InGaSSe in R3m, 2D slab, 3-layer-thick film | HSE06@PBE | computed energy band gap: 1.44 eV
PdPtTe4O10 in P-1, 2D slab, 2-layer-thick film | HSE | computed energy band gap: 1.97 eV
Ga2AlSb3 in P3m1 | GGA-PBE (remark: doubtful: the gap is so narrow that the bands may be crossed or inverted) | computed energy band gap: 0.05 eV
SnPb2S3(001) surface in Immm, 12.4-Å-thick slab | r²SCAN | computed energy band gap: 0.79 eV
CuI in P3m1, sheet, 3 layers | r²SCAN+D3(BJ) | computed energy band gap: 2.29 eV [expt.: bulk CuI (γ, F-43m): band gap 3.1 eV (direct)]
BiSbSe3 in Cm, sheet, 1 layer | PBE+D3(BJ) | computed energy band gap: 0.90 eV
Sc4InN5 in I4/m | AM05 | computed energy band gap: 0.89 eV
wurtzite aluminium nitride in P63mc | GGA-PBE | computed energy band gap: 4.03 eV [expt.: band gap 6.2 eV (2H, direct)]
SrZn2Sb2(11-20) surface in P-3m1, 4.6-Å-thick slab | GGA-PBEsol | computed energy band gap: 1.28 eV [expt.: bulk SrZn2Sb2 (P-3m1): band gap 0.27 eV (polycrystal, thermal gap from the Seebeck maximum)]
ZrSnO4(001) surface in I41/amd, 5.2-Å-thick slab | LAK | computed energy band gap: 0.00 eV
half-Heusler MgPtSb(110) surface, 11.2-Å-thick slab | DFT-LDA | computed energy band gap: 0.00 eV
RuNi in C2/m, (100) surface, 8.3 Å film | GGA-PBE | computed energy band gap: 0.00 eV
SnSi in Pmma | TPSS | computed energy band gap: 0.00 eV
Sc4AlInN6 in C2 | r²SCAN+D3(BJ) | computed energy band gap: 1.48 eV
Cd3HgS4 in Cm | HSE | computed energy band gap: 1.73 eV
YScIn2N4 in Pmm2 | HSE | computed energy band gap: 2.39 eV